DFT results

GGA-PBEsol run on wurtzite cadmium selenide(10-10) surface [P63mc, No. 186], 15.2 Å thick (remark: doubtful: it includes the strain energy of another functional's geometry) finished: γ_surf = 0.30 J m⁻²
GGA-PBE run on TaWTiC3 [Pm, No. 6], neutral Ti vacancy (site 1 of 2), 24-atom supercell, elemental reference states finished: formation energy E_f = 4.74 eV
GGA-PBEsol run on Bi2LaLi(100) surface [P4/nmm, No. 129], 4.5 Å thick finished: average nearest-neighbor distance ⟨d_NN⟩ = 2.925 Å, separation of the film's two opposite outermost atomic planes = 4.579 Å, shortest interatomic distance = 2.735 Å
GGA-PBEsol run on ordered AlSb0.75P0.25 [P-43m, No. 215] finished: maximum phonon frequency at Γ (simulation cell) = 363.9 cm^-1
PBE+D3 run on Cu2CdSiSe4 [I-4], In substituting for Cd, 1 in 4 (remark: doubtful: it includes the strain energy of another functional's geometry) finished: ΔE_sub = 0.92 eV
HSEsol run on boron nitride [F-43m, No. 216] finished: computed lowest direct band-gap energy E_dir = 10.49 eV [lab value: BN (hexagonal (layered), P63/mmc): smallest direct gap 6.42 eV (film, 300 K, photocurrent excitation spectroscopy)]
GGA-PBEsol run on Ca2In2O5 [Ima2], Sn substituting for In (4-fold site), 1 in 8 (remark: doubtful: it includes the strain energy of another functional's geometry) finished: ΔE_sub = 0.55 eV
MACE-MPA-0 (machine-learned potential) run on Cd3In [R-3m] (remark: doubtful: it relaxed to a cell whose proportions differ from the given one's by over 8%) finished: lowest zone-center optical phonon frequency (negative if imaginary) = 25.18 cm^-1
MS2 run on GaS [P63mc] finished: electron effective mass m* = 0.54 m0
DFT-LDA run on orthorhombic palladium diselenide(100) surface, 15.8 Å thick finished: WF = 5.21 eV [lab value: PdSe2 (puckered pentagonal layered, Pbca): work function 4.88 eV (film, 20 layers, Kelvin probe force microscopy)]
HSE06@PBE run on ordered AlSe0.5S0.5, two-dimensional crystal (remark: doubtful) finished: VBM depth below vacuum = 6.59 eV
GGA-PBEsol run on InGaAlSb3 [P3m1] finished: lattice parameter a = 4.432 Å, c lattice constant = 10.87 Å, density ρ = 5.179 g/cm^3, average nearest-neighbor distance ⟨d_NN⟩ = 2.684 Å, shortest interatomic distance = 2.659 Å
GGA-PBE run on WTa3N4 [P-6m2, No. 187] finished: lattice parameter a = 2.940 Å, c lattice constant = 11.54 Å
DFT-LDA run on SnTiSe(11-20) surface [P3m1, No. 156], 8.4 Å thick finished: WF = 4.67 eV
HSE06@PBE run on ordered Mg0.5Cd0.5S(11-20) surface [P3m1, No. 156], 4.1 Å thick finished: VBM depth below vacuum = 7.17 eV
LAK run on magnesium chromate [I41/amd, No. 141] (remark: doubtful: it includes the strain energy of another functional's geometry) finished: heat of formation = -2.18 eV/atom [lab value: MgCrO4 (phase not stated): formation enthalpy -318.3 kcal/mol]
GGA-PBEsol run on InSc2Y2N5 [R3m, No. 160], neutral Sc vacancy (site 1 of 2), 30-atom supercell (remark: doubtful: the moment doesn't fit the electron count, so bands are partly filled on this k-mesh) finished: net spin magnetic moment per cell = 1.997 Bohr magnetons, largest local magnetic moment (spin contribution) = 0.180 Bohr magnetons
DFT-LDA run on ordered Mg0.5Zn0.5Se [P3m1, No. 156], I substitutional on Se (site 2 of 6), 1 out of 18 (remark: doubtful: it includes the strain energy of another functional's geometry) finished: ΔE_sub = 1.73 eV
GGA-PBEsol run on CuCaP [P63/mmc, No. 194], neutral P vacancy, 24-atom supercell finished: mean density of states in a window of roughly ±0.4 eV centred on E_F = 0.333 states/eV per atom
r2SCAN meta-GGA run on MoZrN2 [P-6, No. 174] (remark: doubtful) finished: mean density of states in a window of roughly ±0.4 eV centred on E_F = 0.188 states/eV per atom
GGA-PBE run on WSBr [F-43m, No. 216], Te substitutional on Br, 25% Te doping finished: computed maximum gap around the Fermi energy = 0.288 eV, computed energy gap between occupied and unoccupied states = 0.000 eV
AM05 run on zinc-blende GaP [F-43m], Si substituting for Ga, 12.5% Si (remark: doubtful) finished: net spin magnetic moment per cell = 0.145 Bohr magnetons, largest local magnetic moment (spin contribution) = 0.021 Bohr magnetons
DFT-LDA run on Zr2Fe [I4/mcm], (101) surface, 8.3 Å film finished: mean density of states in a window of roughly ±0.2 eV centred on E_F = 1.276 states/eV per atom
HSE06@PBE run on ordered Sn0.5Si0.5O2 [P21, No. 4], neutral Si vacancy, 24-atom supercell finished: computed maximum gap around the Fermi energy = 2.237 eV, computed energy gap between occupied and unoccupied states = 2.237 eV